Calculated properties

Calculations on Ni2OSCl2 [Pmm2, #25] with optB88-vdW yield a magnetic moment per atom of 0.06 μ_B/atom.
With DFT-PBE, we obtain for GaScAl2O6 [R3, #146] a mean atomic volume of 9.9 Å³ per atom.
Calculations on RuNiGe2 [P2_1, #4] (+1.5% equibiaxial strain in (010)) with PET-MAD-S 1.6 (machine-learned potential) yield a mean atomic volume of 13.6 Å³ per atom.
Calculations on InSi2SbO8 [I-4m2, #119] with DFT-PBEsol yield an orientationally averaged effective hole mass (harmonic average) of 2.439 m_0.
In the lab, TiRu (Pm-3m) shows a formation enthalpy of -154 kJ/mol (by calorimetry). With DFT-PBE, we obtain for B2 TiRu [Pm-3m] a formation energy per atom of -0.75 eV atom⁻¹.
With DFT-PBEsol, we obtain for TiMoSe3Te [P3m1] a theoretical energy gap of 0.00 eV.
With DFT (LDA), we obtain for ordered Sn0.5Ge0.5 [P6_3/mmc, #194] a theoretical energy gap of 0.00 eV.
With MACE-MPA-0+D3(BJ) (machine-learned potential), we obtain for HfPtS4 [P2/m] (-1.6% uniaxial strain along [001]) a mean atomic volume of 19.8 Å³ per atom.
Calculations on cubic perovskite lanthanum aluminate (-1% equibiaxial strain in (001)) with optB86b-vdW yield a lowest q = 0 optical phonon frequency ν_opt (minus sign if imaginary) of 160.0 cm^-1.
With PBE+U, we obtain for BaEu2Zr2Te7 [Cccm, #66] a mean atomic volume of 36.7 Å³ per atom.
With PET-OMat-S (machine-learned potential), we obtain for MgNiSe2 [Cm, #8] a mean atomic volume of 22.4 Å³ per atom.
With PBE+U, we obtain for Ca2YCr3O8 [P4/mmm, #123] a magnetic moment per atom of 0.00 μ_B/atom.